1. CrNb₄Te₄ (I4/m): r2SCAN heat of formation -0.39 eV atom⁻¹
2. K₂NaI₃O₉ (P3c1), element: K: a learned potential, harmonic, on a structure that the potential relaxed and DFT didn't lowest Γ-point optical phonon frequency from a machine-learned potential (negative if imaginary) 41 cm^-1, highest zone-centre mode wavenumber from an ML force field neglecting LO/TO splitting 817 cm^-1, lowest cell-doubling zone-boundary phonon frequency (MLIP, imaginary modes shown as negative) 24 cm^-1, most negative phonon frequency (MLIP, 0 if no imaginary modes) 0 cm^-1, maximum phonon frequency (machine-learning potential) 846 cm^-1, mean phonon frequency ⟨ω⟩ (MLIP) 301 cm^-1
3. TlIn₅S₈ (C2/m): HSE06 calculated minimum direct band gap 2.72 eV, calculated energy gap including spin-orbit interaction 2.58 eV
4. half-Heusler lithium zinc antimonide: r2SCAN maximum electron or hole effective mass over all directions 0.29 m₀
5. LiSrTa2O6(OH) (Ama2): r2SCAN calculated band gap 2.92 eV
6. Hg2MoO4 (P2/c): r2SCAN+rVV10, averaged at 300 K ⟨mh*⟩ 0.96 m₀
7. K₃AgO₂ (Ibam), temperature: 300: Boltzmann equation in PET-MAD, on a structure that the potential relaxed and DFT didn't relative coherence contribution to the lattice thermal conductivity at room temperature (BTE, machine-learned potential) 20 %, τ_4ph⁻¹/τ_tot⁻¹ for heat-carrying phonons at room temperature (machine-learned potential, Boltzmann equation) 14 %, Λ at κ_cum/κL = 0.5 (MLP-based phonon BTE, 300 K) 3.6 nm
8. CaNi₂Si (P6₃/mmc): r2SCAN average volume per atom 16.7 A^3/atom [measured: volume 17.16 Å³/atom (diffraction)]
9. mercury selenogallate (C2/m): HSE06+D3 average volume per atom 24.3 A^3/atom
10. CaPt₂Ge₂ (P4/nmm), wavelength: 633, thickness: 10: PBEsol, from the optical spectrum Drude plasma frequency 4.77 eV
11. LiIn(TeO₃)₂ (P3): r2SCAN density 5.04 g/cm^3, E_hull (compound itself excluded from the hull) 54 meV/atom, E_coh 4.00 eV atom⁻¹
12. ScZr (Pmmn): r2SCAN net magnetic moment μ 0.00 μB per atom
13. ZrFe2Si2 (I4/mmm), no spin: r2SCAN heat of formation -0.48 eV atom⁻¹
14. YBiTe₆ (Amm2): r2SCAN+rVV10 density 7.20 g/cm^3, E_hull (compound itself excluded from the hull) 54 meV/atom, E_coh 3.31 eV atom⁻¹, Fermi-level density of states 0.29 per eV per atom
15. Mg₃B₅C (P6̄2m): r2SCAN net magnetic moment μ 0.00 μB per atom
16. SbPI₆ (R3): DD-RSH-CAM with spin-orbit coupling calculated DD-RSH-CAM direct–fundamental gap difference Eg,dir − Eg 0.18 eV
17. BaCaO₂ (R3̄m): r2SCANh average volume per atom 17.2 A^3/atom
18. Li₆Pt₇Al₁₆ (Fm3̄m), wavelength: 633, thickness: 10: PBEsol lowest of the three principal plasma energies 3.81 eV, median-to-maximum ratio of the plasma frequencies along the three principal axes 1, reflectivity R(λ = 633 nm) 45 %, plasmonic quality factor −ε1/ε2 at 633 nm 0.00, L* value 71, CIELAB a* 2
19. lead metatantalate (P4/m): HSE06 calculated band gap 4.13 eV
20. Zr2GaN (P63/mmc): r2SCAN average volume per atom 16.1 A^3/atom
21. Zr₂RuIrSb₂ (P4̄m2): r2SCAN density 9.44 g/cm^3, E_hull (compound itself excluded from the hull) 35 meV/atom, E_coh 5.86 eV atom⁻¹, Fermi-level density of states 0.94 per eV per atom
22. Ga4GeSiS2 (I-4): r2SCAN (remark: without LO-TO splitting) highest-frequency Γ mode without LO–TO splitting 398 cm^-1
23. LaCoIn₅ (P4/mmm): PBE net magnetic moment μ 0.00 μB per atom
24. NaI₂O₄F₃ (C2/m): r2SCAN electronic contribution to the dielectric constant 3.05, wavenumber of the lowest optical phonon at the Γ point 54 cm^-1, highest Γ-point phonon frequency including LO–TO splitting 897 cm^-1, lowest IR-active phonon frequency 54 cm^-1, static birefringence Δn(0) 3.27